Computed values

formula	symmetry	system	experiment	method	remark	result
Fr2AgCl6	Fm-3m	-	-	mBEEF	doubtful: it includes the strain energy of another functional's geometry	ΔHf -1.15 eV per atom
Pd2Zn3	P-3m1	-	-	DFT-PBEsol	-	near-Fermi-level density of states (DOS, window half-width ≈ 0.2 eV) 0.370 states/eV per atom
N-Nb2O5	C2/m	+1% biaxial strain in the (001) plane	Nb2O5 (α): electron mass 4 m_e (oxygen-deficient, n-type, Seebeck effect)	HISS	-	me* 0.71 m0
chalcopyrite CdSiAs2	I-42d	-	-	PET-MAD-S 1.6 (machine-learned potential)	-	K0 64 GPa
SnMoSe4	C2/m	-	-	r2SCAN+rVV10	-	near-Fermi-level density of states (DOS, window half-width ≈ 0.2 eV) 0.544 states/eV per atom
Ga3Al2P4Sb	Imm2	+1.5% isotropic strain within the (001) plane	-	MN15	-	computed Eg^dir 2.859 eV
As2SO2	C2	-	-	PET-MAD-S 1.6+D3(BJ) (machine-learned potential)	-	atomic volume 19.3 Å³ per atom
LiZrCoPb	P4222	-	-	HSE12	-	near-Fermi-level density of states (DOS, window half-width ≈ 0.4 eV) 0.285 states/eV per atom; spin polarisation near the Fermi level 10.62 %; maximum site-projected spin moment 1.905 Bohr magnetons
ZnBi2	P6/mmm	-	-	PBEsol+SOC	-	near-Fermi-level density of states (DOS, window half-width ≈ 0.2 eV) 0.574 states/eV per atom
Li2MgGe	F-43m	-	-	DFT-PBEsol	-	computed band gap 0.00 eV
Ti3S4Te2	P-3m1	-2.25% isotropic strain within the (0001) plane	-	r2SCAN+D3(BJ)	-	atomic volume 20.9 Å³ per atom
AcAuTeO6	P312	-	-	N12-SX	doubtful: a missing or small moment may come from starting with too little spin, or none	computed band gap 0.00 eV
Cd3Be3Se2Te4	Cm	-	-	MACE-MPA-0 (machine-learned potential)	without LO-TO splitting	highest Γ-point phonon frequency 475 cm⁻¹
LaCrCl2F4	I4/mmm	spins ferromagnetic	-	PBE0	-	maximum site-projected spin moment 2.578 Bohr magnetons
Ta2B	I4/mcm	+4.5% biaxial strain in the (001) plane	unstrained Ta2B (I4/mcm): volume 13.56 Å³/atom (diffraction)	DFT-r2SCAN	-	atomic volume 14.5 Å³ per atom
ScGa3Al2N6	C222	-	-	DFT-PBEsol	-	ΘD (elastic) 622.4 K